First-principles data

With r2SCAN+rVV10, we obtain for MoAlOCl4 (C2/m) a mean atomic volume of 21.6 Å³ per atom.
With r2SCAN meta-GGA, we obtain for CoSn2 (Fm-3m) (-1% biaxial strain in the (001) plane) a frequency of the lowest Γ-point optical mode (negative values denote imaginary frequencies) of 143.8 1/cm.
Calculations on TiGeO4 (Cmmm) (under 5 GPa) with mBJ yield a calculated energy band gap of 2.54 eV.
With MACE-MPA-0 (machine-learned potential), we obtain for MgCd2Hg2Se5 (I-4m2) a mean atomic volume of 30.0 Å³ per atom.
Calculations on CsCl-type TiAl with BEEF-vdW yield a N(E) within ~0.2 eV of EF of 1.160 states/eV per atom, an average Fermi velocity of 2.680 10⁵ m/s and a total-energy difference E − E_P4/mmm of 140.4 meV per atom.
With SG4, we obtain for Ti2Mo2C3 (C2/m) (under biaxial strain of +2.25% in the (001) plane) a calculated energy band gap of 0.00 eV.
In experiments on ZnTe (P63mc), the band gap is 2.3 eV (nanostructure, micro-photoluminescence of single nanowires at room temperature). Calculations on wurtzite ZnTe (P63mc) with HSE06 hybrid DFT yield a calculated smallest direct gap of 2.277 eV.
Calculations on Cd2AsCl (I-42d) with PET-OMAD-S (machine-learned potential) yield a B0 of 34 GPa.
Calculations on BaGe2 (I41/amd) (same cell size and shape as BaSi2) with SCAN yield a N(E) within ~0.2 eV of EF of 0.325 states/eV per atom.
Calculations on CsI2 (C2/m) with DFT (PBEsol) yield a mean radius of the first coordination shell around the iodine site of 3.050 Å.
Calculations on ScAgO2 (P63/mmc) with r2SCAN meta-GGA yield a mean atomic volume of 13.9 Å³ per atom.
With r2SCAN meta-GGA, we obtain for Cs2K2OAt2 (I4/mmm) a mean atomic volume of 42.4 Å³ per atom.
With r2SCAN meta-GGA, we obtain for Al2Si2AsP (Cm) a hole effective mass mh* harmonically averaged over directions of 0.276 m₀, a highest zone-center phonon frequency of the computed cell of 487.1 1/cm and a ΔE_mix vs. P3m1 AlSiP and P3m1 AlSiAs of 1.379 meV per atom.
With DFT (PBEsol), we obtain for CsKOsO4 (I-4) a frequency of the lowest Γ-point optical mode (negative values denote imaginary frequencies) of 59.83 1/cm, a mean clamped-ion dielectric constant of 2.519 and an isotropically averaged refractive index n(λ → ∞) of 1.587.
With PET-OMat-S (machine-learned potential), we obtain for InAlO3 (R3m) (under 12 GPa) a mean atomic volume of 10.6 Å³ per atom.
With rVV10+SOC, we obtain for CuAl (P4/mmm) (remark: without LO-TO splitting) a maximum zone-center phonon frequency (no LO-TO splitting) of 241 1/cm.
With SG4, we obtain for cubic perovskite BaMoO3 (Pm-3m) a calculated energy band gap of 0.00 eV.
With HSE06 hybrid DFT, we obtain for CaIn2O4 (Fd-3m) (-3.6% (001) biaxial strain, out-of-plane dimension fixed) an average distance from each atom to its closest neighbor of 2.148 Å, a shortest Ca–neighbor distance in the first coordination shell of 2.166 Å and a longest Ca–neighbour distance in the first coordination sphere of 2.166 Å.
With DFT-LDA, we obtain for Sc4SnO8 (C2/m) (on the lattice of Ga4SnO8) a calculated smallest direct gap of 3.989 eV.
With PBEsol+DMFT, we obtain for CrAl2ScN (P4/mmm) (same cell size and shape as CrFe2ScN) a largest long-lived d-shell local moment in the paramagnetic state of 0.423 Bohr magnetons, a maximum equal-time d-shell moment of 1.955 Bohr magnetons and a ratio of the quasiparticle effective mass to the band mass of 1.200.
Calculations on W2O2IBr3 (P1) with r2SCAN+rVV10 yield a heat of formation of -1.25 eV/atom.
With mBEEF, we obtain for Rb2NbSeI2Br3 (Fmm2) a heat of formation of -1.34 eV/atom.
With rVV10, we obtain for ZrTi2S5Se (P3m1) a heat of formation of -1.45 eV/atom.
With DFT-LDA, we obtain for Cs2TlVSe4 (I-42m) (-0.75% strain applied along the [110] axis) a mean atomic volume of 31.9 Å³ per atom.
Calculations on LaLuP2 (R-3m) with DFT (PBEsol) yield a N(E) within ~0.2 eV of EF of 0.133 states/eV per atom.
With HSE06 hybrid DFT, we obtain for NbMoPd (P4/nmm) a B0 of 229 GPa.
Calculations on InAl2N3 (P-3m1) (+3% strain applied along the [1-100] axis) with r2SCAN meta-GGA yield a lattice parameter along the a axis of 3.062 Å, a lattice parameter c of 7.437 Å, a ρ of 5.919 g/cm3, an average distance from each atom to its closest neighbor of 2.083 Å, a shortest N–neighbor distance in the first coordination shell of 2.043 Å and a longest N–neighbour distance in the first coordination sphere of 2.297 Å.
Calculations on ordered Ba0.5Sr0.5Cl2 (R-3m) with SevenNet-l3i5 (machine-learned potential) yield a shear modulus (VRH average) of 9.68 GPa, a modulus of elasticity (Hill average) of 26.28 GPa, a C11 of 42.04 GPa, a C12 of 23.64 GPa, a C13 of 25.84 GPa and a C33 of 40.70 GPa.
With HISS, we obtain for Ta3Tl (P4/mmm) (under 1.5 GPa) a frequency of the lowest Γ-point optical mode (negative values denote imaginary frequencies) of 116.0 1/cm.
Calculations on KInO2 (R3m) with HSEsol yield a calculated smallest direct gap of 3.868 eV.
Calculations on NaBaAs (F-43m) with DFT (PBEsol) yield a CBM effective mass of 0.20 m₀.
Calculations on HfIrCu (Cmcm) (-1.5% biaxial strain in the (010) plane) with PET-MAD-S 1.6 (machine-learned potential) yield a mean atomic volume of 15.8 Å³ per atom.